Computed values

In the lab, unstrained GeTe (R3m) shows a highest zone-centre phonon of 123 cm⁻¹ (Raman). Within r²SCAN, rhombohedral GeTe (biaxial ε<sub>∥</sub> = +0.8%, (11-20) plane) (remark: without LO-TO splitting) is found to have a highest phonon wavenumber at q = 0 (without LO–TO splitting) of 159 cm-1. Mg14AgSb (P-6m2) (-2% uniaxial strain along [0001]) was studied in r²SCAN, where its a equals 6.297 angstrom, its length of lattice vector c equals 10.02 angstrom, its crystal density equals 2.751 g/cm3, its average nearest-neighbor distance equals 3.058 angstrom, its shortest Ag–X distance (X in the first shell) equals 3.032 angstrom and its longest Ag bond length in the first coordination shell equals 3.148 angstrom. orthorhombic O<sub>4</sub>TeTi (Cmmm) was studied in GGA-PBEsol, where its crystal density equals 5.452 g/cm3, its average nearest-neighbor distance equals 2.001 angstrom, its a equals 6.798 angstrom, its length of lattice vector b equals 6.810 angstrom, its length of lattice vector c equals 3.151 angstrom and its average of the 6 shortest interatomic distances from the Ti site equals 1.988 angstrom. Experiment gives CoAl (Pm-3m) a formation enthalpy of -113 kJ/mol. CoAl (R-3m) was studied in r²SCAN (remark: doubtful: it includes the strain energy of another functional's geometry), where its heat of formation equals -0.18 eV atom⁻¹. orthorhombic ordered Hf<sub>0.5</sub>Ti<sub>0.5</sub>O<sub>2</sub> (Pmc2<sub>1</sub>) was studied in GLLB-SC, where its electron effective mass m* equals 1.86 m0. Within GGA-PBE, a two-dimensional structure of Se<sub>4</sub>VW is found to have an average nearest-neighbor distance of 2.521 angstrom, a distance between the outermost atomic planes of 3.667 angstrom, an a of 3.238 angstrom, a length of lattice vector b of 5.990 angstrom and an average of the 8 shortest interatomic distances from the V site of 2.611 angstrom. Within GGA-PBE, W2AlN (P63/mmc) (-3% biaxial strain in the (11-20) plane) is found to have a V/N of 12.6 Å³/atom. Within PET-OMat-S (machine-learned potential), monoclinic CoNiPt<sub>2</sub> (Cm) (remark: without LO-TO splitting) is found to have a highest phonon wavenumber at q = 0 (without LO–TO splitting) of 228 cm-1. tetragonal Ba<sub>2</sub>O<sub>6</sub>RuSn (P4/mmm) was studied in GGA-PBEsol (remark: not the ground state; doubtful: the run may have ended in a false, metastable or unconverged electronic or spin state), where its net magnetization equals 0.00 μB/atom. SnSiGe2 (P3m1) was studied in GGA-PBEsol, where its a equals 4.107 angstrom, its length of lattice vector c equals 13.61 angstrom, its crystal density equals 4.878 g/cm3 and its average nearest-neighbor distance equals 2.485 angstrom. Within GGA-PBE, rhombohedral Ga<sub>5</sub>InN<sub>6</sub> (R3) is found to have an electron effective mass m* of 0.12 m0. Within GGA-PBE, orthorhombic ordered Sn<sub>0.125</sub>Si<sub>0.375</sub>Ge<sub>0.5</sub> (Amm2) is found to have an a of 4.064 angstrom, a length of lattice vector b of 8.145 angstrom, a length of lattice vector c of 11.52 angstrom, a crystal density of 4.300 g/cm3, an average nearest-neighbor distance of 2.453 angstrom and a shortest Ge–X distance (X in the first shell) of 2.403 angstrom.